Calculated properties

CoNiGeSi(010) surface [Pmc21], slab thickness = 17.4 Å | DFT-r2SCAN (remark: doubtful: it includes the strain energy of another functional's geometry) | surface energy: 2.30 J/m²
Ga2AlAs2Sb(100) surface [I-4m2], slab thickness = 8.4 Å | PBE+D3(BJ) (remark: doubtful: it includes the strain energy of another functional's geometry) | surface energy: 0.76 J/m²
WS3 [Pm-3m] | DFT (LDA) | volume: 24.3 Å³ per atom
Hf2ZrSe4Te2 [C2/m], ultrathin sheet, layer count 2 | PBE+D3(BJ) | mean distance to the nearest neighbour: 2.710 Å | height between the outermost atoms: 9.989 Å | mean spacing of the layers: 6.333 Å
AlW2 [Fmmm] | PET-OMAD-S (machine-learned potential) | formation energy: 0.04 eV per atom
ordered Mg0.5Zn0.5O(11-20) surface [P3m1], slab thickness = 8.2 Å | DFT-PBEsol | ionization potential: 5.63 eV
MgCu3(11-20) surface [R-3m], slab thickness = 4.1 Å | DFT-PBEsol | density of states within about 0.2 eV of the Fermi level: 0.363 states/eV per atom
ordered Sn0.3125Ge0.6875 [Pmm2], Sb at the Sn position (site 1 of 3), substituted fraction x = 1/10 | PET-OMAD-S (machine-learned potential) | substitution energy: 0.41 eV
TaSiC2(11-20) surface [R3m], slab thickness = 8.0 Å | DFT-r2SCAN | work function: 4.16 eV
BiS2(001) surface [C2/m], slab thickness = 13.2 Å | DFT-PBEsol | mean distance to the nearest neighbour: 2.426 Å | distance between the film's outermost nuclei: 11.90 Å | shortest distance between two atoms: 2.075 Å
BaSiN2 [Cmce], (001) surface, 7.7 Å film | HSE06@PBE | calculated smallest direct gap: 2.813 eV [observed: bulk BaSiN2 (Cmce): band gap = 4.1 eV (powder, diffuse reflectance)]
AlAsN2O(010) surface [Cc], slab thickness = 5.8 Å | DFT-PBEsol | surface energy: 1.55 J/m²
double perovskite MgLa2TiO6 | PET-OMAD-S+D3(BJ) (machine-learned potential) | volume: 12.1 Å³ per atom [observed: volume = 12.10 Å³/atom (diffraction)]
Hf3P2 [Pnma], neutral O in an interstitial position, 40-atom cell, Hf-rich growth conditions | DFT-r2SCAN (remark: doubtful: it includes the strain energy of another functional's geometry) | formation energy: -4.31 eV
ScRh3B [Pm-3m], neutral Rh-on-Sc antisite, 40-atom cell | DFT-PBE (remark: doubtful) | density of states within about 0.4 eV of the Fermi level: 0.791 states/eV per atom
PtNiTe2 [P-3m1], (10-10) surface, 7.2 Å film | optB88-vdW (remark: doubtful: it includes the strain energy of another functional's geometry) | surface energy: 0.65 J/m²